PET-OMat-S (machine-learned potential) predicts that C5 Si4 W1 [R3m, #160] has a formation energy of -0.03 eV per atom.

DFT (PBEsol) gives C2 Nb1 Ta1 [R-3m, #166] (+1.5% uniaxial strain along [0001]) a lowest optical phonon at the zone centre (negative if imaginary) of 98.50 cm⁻¹.

DFT (PBEsol) predicts that Ga1 N8 Sc1 Y6 [P2/m, #10] (remark: doubtful: the gap is so narrow that the bands may be inverted) has a hole mass (harmonic mean over directions) of 0.363 m_e.

Measurements on TiO2 (P42/mnm) at ambient pressure find a volume of 10.39 Å³/atom (diffraction). DFT (PBE) predicts that titanium dioxide [P4_2/nmc, #137] (at 2 GPa) has a volume of 10.0 Å³ per atom.